Compound; Symmetry; Case; Theory; Remark; net magnetic moment μ [μB per atom]; measured
InVO₂; R3̄m; +3% [0001]/[11̄00] shear strain; HSE06; -; 0.50; -
IrCo₇; Fm3̄m; lattice fixed to that of IrRh₇; rMS-RPBEl; -; 1.81; -
NaIrF₆; R3̄m; -; HSE06; -; 0.25; -
Cd₂MnI₂Cl₄; C2/m; -; LDA (VWN); -; 0.56; -
Co2NiMgN; P4/mmm; -; HSE06; doubtful: the cell isn't fully relaxed; 0.62; -
CaMgVI₆; P312; +1% isotropic strain within the (0001) plane; rVV10; -; 0.33; -
Ir₂Ni; P3̄m1; under uniaxial strain of +2% in the [112̄0] direction, other dimensions fixed; r²SCAN; -; 0.21; -
MnCo₂Ga₃; P4/mmm; under biaxial strain of -3.6% in the (110) plane, other dimensions fixed; LDA; -; 0.38; -
MoN2F4; P-1; at 4 GPa; N12-SX; -; 0.29; -
Ag₂MnPbS₄; I4̄2m; -; r²SCAN-L; -; 0.38; -
M'-type GdTaO₄; -; -2% isotropic strain within the (001) plane; r²SCAN; -; 1.17; unstrained GdTaO4 (C2/c): saturation moment per atom = 1.147 μB (powder, saturating magnetisation at 2 K and 9 T)
Cs2MoOF5; I4mm; -; mBJ; -; 0.11; -
NiLi7; Fm-3m; on the lattice of NiAg7; r²SCAN; -; 0.01; -
Fe₃Sn₂Pb; Amm2; -; r²SCAN; -; 1.25; -
fct FePt; -; -; r²SCAN+rVV10; -; 1.78; net moment = 1.7 μB/atom
Fe₄Al₃; I4/mmm; ε_[001] = +3%, uniaxial; r²SCAN; -; 1.34; -
Heusler Co₂MnGa; Fm3̄m; -1% isotropic strain within the (111) plane; WC; -; 1.02; unstrained Co2MnGa (L21 full Heusler (Cu2MnAl type), Fm-3m): saturation moment per atom = 1.012 μB (magnetometry)
InMnO₃; P6₃/mmc; pressurized to 3 GPa; LDA; -; 0.71; -
CrFe2Rh; I4/mmm; -; LDA; doubtful; 0.30; -
TiNb₂Mn₃; P4/mmm; -; PBEsol; -; 0.04; -
TaPd₂Ni; P4/mmm; -2.4% isotropic strain within the (001) plane; LDA; -; 0.00; -
KCoO₂; P4/nmm; under biaxial strain of +2% in the (001) plane, other dimensions fixed; r²SCAN+rVV10; not the ground state; 1.00; -
TiMnTe₄; P3̄m1; -; r²SCAN; -; 0.52; -
Dy₂AsO₂; I4/mmm; lattice fixed to that of Sc₂AsO₂; mBEEF; -; 1.99; -
Co₃RuAl₂; P4mm; -; PBEsol+SOC; -; 0.77; -
SrEuAu2P2; Imm2; -; r²SCAN; -; 1.17; -
VS₂; P6₃/mmc; lattice fixed to that of NbS₂; rVV10; -; 0.31; -
FeRhPt₄; Amm2; lattice fixed to that of FeRhNi₄; vdW-DF-C09; -; 0.58; -
Y₂ErAuZn₂; P3̄m1; -; PBEsol; -; 0.40; -
MnBi₂; Pnnm; -; vdW-DF2; "not the ground state; doubtful: it relaxed to a cell whose proportions differ from the given one's by over 8%"; 1.10; -
1T-VSe₂; -; +1.6% isotropic strain within the (0001) plane; r²SCAN+D3(BJ)+SOC; -; 0.36; -
BaMnWO6; P312; -1% uniaxial strain along [11-20]; HSEsol; -; 0.33; -